Calculated properties

According to GGA-PBEsol, calcium oxide (CaO) (+0.8% biaxial strain parallel to (111)) has a ΔE vs. the undeformed cell of 1.307 meV per atom and an average of the two in-plane principal stresses (tension taken as positive) of 1.911 GPa.

At the HSE level, CaCuZn2 (space group R3m) shows a calculated bandgap of 0.00 eV.

According to PET-OMat-S (machine-learned potential), CaYTeSe (space group R3m) has a bulk modulus B_0 of 52 GPa.

At the WC level, W2Re (space group Cmmm) shows an average DOS within approximately ±0.2 eV of the Fermi level of 0.729 states/eV per atom.

At the CHGNet 0.3.0 (machine-learned potential) level, rock-salt cadmium selenide (under 1 GPa) shows a volume of 23.9 Å³/atom. When CdSe (P63mc) at ambient pressure is measured, the volume is 28.05 Å³/atom (diffraction).

According to HSE, Sr4Au4As3P (space group Imm2) has a calculated bandgap of 0.71 eV.

According to GGA-PBEsol, Cr3Si-type Nb3Sb has an average DOS within approximately ±0.2 eV of the Fermi level of 0.576 states/eV per atom, a G_H of 90.87 GPa, a VRH Young's modulus of 234.9 GPa, an elastic tensor component C11 of 340.5 GPa, an elastic tensor component C12 of 112.7 GPa and an elastic tensor component C44 of 78.11 GPa.

At the HSE06+D3(BJ) level, As4Se7 (space group P-1) shows a calculated bandgap of 0.00 eV.

According to HSEsol+SOC, CaHOBr (space group P63mc) has a volume of 16.8 Å³/atom.

At the r²SCAN level, Pb2Sn2SeTe3 (space group R-3m) shows an E_f of -0.41 eV per atom.

At the r2SCAN+D3(BJ) level, CaAg2SiS4 (space group I222) shows a hole effective mass m_h* harmonically averaged over directions of 0.388 m₀.

According to r²SCAN, ZrSiC2 (space group P3m1) has a calculated bandgap of 1.12 eV.

At the SevenNet-l3i5+D3(BJ) (machine-learned potential) level, LaScIn2O6 (space group R-3) (uniaxial strain ∥ [11-20]: +1.6%, transverse dimensions constant) shows a ΔE vs. the undeformed cell of 2.555 meV per atom and a uniaxial stress (tension positive) of 3.335 GPa.

At the LAK level, SrZn2P4 (space group I4/mmm) (remark: doubtful: it includes the strain energy of another functional's geometry) shows an E_f of -0.25 eV per atom.

At the TM level, Na2HgGeSSe3 (space group Cm) shows a hole effective mass m_h* harmonically averaged over directions of 1.032 m₀.

At the rMS-RPBEl level, Mg2CdZnO4 (space group P-4m2) (under biaxial strain of +3% in the (001) plane, other dimensions fixed) shows a ΔE vs. the undeformed cell of 15.95 meV per atom and an average of the two in-plane principal stresses (tension taken as positive) of 6.059 GPa.